Calculated properties

When CaY2AlO5Cl (P4/nmm, no. 129) is calculated with r²SCAN+rVV10, the cell volume per atom is 13 Å^3/atom.
We ran r²SCAN+rVV10 on RhSbS (Pca2_1, no. 29) and found that its cell volume per atom is 18 Å^3/atom.
When TlGa2N3 (Cmc21) is calculated with r²SCAN, the cell volume per atom is 13 Å^3/atom.
When Ba3Cu2Se2F4 (I4/mmm) is calculated with HSE, the cell volume per atom is 20 Å^3/atom.
When V15OsB16 (Pmm2, no. 25) is calculated with r²SCAN, the cell volume per atom is 9 Å^3/atom.
When Ti8C4H (R-3m, no. 166) is calculated with r²SCAN, the cell volume per atom is 12 Å^3/atom.
We ran optB86b-vdW on ordered Ga0.5Al0.5Te (P-6m2, no. 187) and found that its cell volume per atom is 31 Å^3/atom.
When MgHf2O5 (Cmcm, no. 63) is calculated with HSE, the cell volume per atom is 13 Å^3/atom.
We ran r²SCAN on MnScVO4 (P4_122, no. 91) and found that its cell volume per atom is 11 Å^3/atom.
We ran r²SCAN on Sr7Ge2S6 (Fmm2) and found that its cell volume per atom is 29 Å^3/atom.
When Cu3Ta4O12 (C2/m, no. 12) is calculated with r²SCAN+U, the cell volume per atom is 14 Å^3/atom.
When Hf3TaMo4C8 (P2/m) is calculated with r²SCAN, the cell volume per atom is 11 Å^3/atom.
We ran GGA-PBEsol on Ni6AsSe2 (P-62m) and found that its cell volume per atom is 12 Å^3/atom.
When SnTe (P6_3mc, no. 186) is calculated with r²SCAN+rVV10, the cell volume per atom is 40 Å^3/atom. When SnTe (Fm-3m) is measured, the volume is 31.55 Å³/atom (diffraction).
When Pt10As3Te17 (P-1, no. 2) is calculated with r²SCAN, the cell volume per atom is 25 Å^3/atom.
When Y3Zr2Sn2Bi (Cmcm, no. 63) is calculated with r²SCAN, the cell volume per atom is 26 Å^3/atom.
When Ba3AgWO6F (P21) is calculated with r²SCAN, the cell volume per atom is 17 Å^3/atom.
When CuTaS2 (P3m1, no. 156) (no spin) is calculated with r²SCAN, the cell volume per atom is 16 Å^3/atom.
When Li4Be3V3O12Cl (P-43n, no. 218) is calculated with r²SCAN+U, the cell volume per atom is 12 Å^3/atom.
When V5B6 (I4_1/amd, no. 141) is calculated with revTPSS, the cell volume per atom is 9 Å^3/atom.
We ran r²SCAN on Nb4Co4GaGe3 (P-43m, no. 215) and found that its cell volume per atom is 15 Å^3/atom.
When Gd2CrMo2O12 (Pba2, no. 32) is calculated with r²SCAN, the cell volume per atom is 17 Å^3/atom.
We ran r²SCAN on Ca2Bi2Mg2O9 (P-3c1, no. 165) and found that its cell volume per atom is 13 Å^3/atom.
We ran r²SCAN+U+rVV10 on CrCl2 (C2/m, no. 12) and found that its cell volume per atom is 23 Å^3/atom. Measurements on CrCl2 (Pnnm) find a volume of 23.00 Å³/atom (diffraction).